DFT results

Experimentally, InCuS2 (I-42d) has a band gap of 1.5 eV (tetragonal, direct).
Q: What does r²SCAN give for chalcopyrite InCuS2?
A: The calculated band-gap energy is 0.4 eV.

Task: estimate the RPBE result for Al3PAs2 (I-4m2) (-1.5% uniaxial deformation along [100]).
Answer: calculated band-gap energy 1.5 eV

Q: What does SCAN give for Sc3InN4 (P21/m)?
A: The calculated band-gap energy is 1.2 eV.

Experiment gives Al2O3 (α, R-3c) a band gap of 8.7 eV (single crystal).
Task: estimate the HSE06@PBE result for Rh2O3(II)-type Al2O3.
Answer: calculated band-gap energy 7.4 eV

Experiment gives AlCu (body-centered orthorhombic) a band gap of 0 eV (metallic, no gap).
Q: What does LAK give for AlCu (R-3m)?
A: The calculated band-gap energy is 0.0 eV.

Q: What does optB88-vdW give for WSTe (P-3m1)?
A: The calculated band-gap energy is 0.2 eV.

Q: What does GGA-PBE give for MgPb (R-3m)?
A: The calculated band-gap energy is 0.0 eV.

Q: What does RPBE give for Pb2Pd3Co5Ge2 (Pmm2) (at 4.5 GPa)?
A: The calculated band-gap energy is 0.0 eV.

Task: estimate the HSE03 result for a nanosheet of WSSe.
Answer: calculated band-gap energy 2.0 eV

Task: estimate the GGA-PBEsol result for Sn2Ge3Se3Te2 (R3m) (+2.4% uniaxial deformation along [010]).
Answer: calculated band-gap energy 0.0 eV

In the lab, ScLaO3 (Pnma) at ambient pressure shows a band gap of 6.0 eV (onset of optical conductivity).
Task: estimate the GGA-PBEsol result for ScLaO3 (P3m1) (at 6 GPa).
Answer: calculated band-gap energy 3.6 eV

Task: estimate the GGA-PBE result for CdZn4Se3Te2 (R3m).
Answer: calculated band-gap energy 0.0 eV

Task: estimate the r²SCAN result for SnHfLaKO6 (F-43m).
Answer: calculated band-gap energy 3.5 eV

Q: What does HSE06@PBE give for Ge2SiN4 (I-42d) (-1.5% uniaxial deformation along [100])?
A: The calculated band-gap energy is 3.9 eV.

Task: estimate the PBE+SOC result for a nanosheet of ZrHfS4 (uniaxial strain of +2% in the sheet plane, transverse to the shortest primitive vector).
Answer: calculated band-gap energy 1.2 eV

Task: estimate the PBE0@PBE result for SnPbO2 (P4mm).
Answer: calculated band-gap energy 1.7 eV

Q: What does LDA give for melilite-type CdBa2Ge2O7?
A: The calculated band-gap energy is 2.8 eV.

Q: What does LDA give for CoNbSi (P-62m)?
A: The calculated band-gap energy is 0.0 eV.

Task: estimate the RPBE result for CsLiTa2O6 (P4/mmm) (on the lattice of RbLiTa2O6).
Answer: calculated band-gap energy 2.1 eV

Task: estimate the RPBE result for Pb3Se2Te (C2/m) (+1% equibiaxial strain in (001)).
Answer: calculated band-gap energy 0.3 eV

Task: estimate the r²SCAN0 result for Sr2CaF6 (Immm) (+1.2% biaxial strain in the (001) plane).
Answer: calculated band-gap energy 10.2 eV

Q: What does RPBE give for CuGeO2 (P4/nmm)?
A: The calculated band-gap energy is 0.0 eV.

Task: estimate the LDA result for FeCrCl4 (Cm) (+1.2% equibiaxial strain in (001)).
Answer: calculated band-gap energy 0.0 eV

Q: What does GGA-PBE give for LiMg2Hg (Fm-3m)?
A: The calculated band-gap energy is 0.0 eV.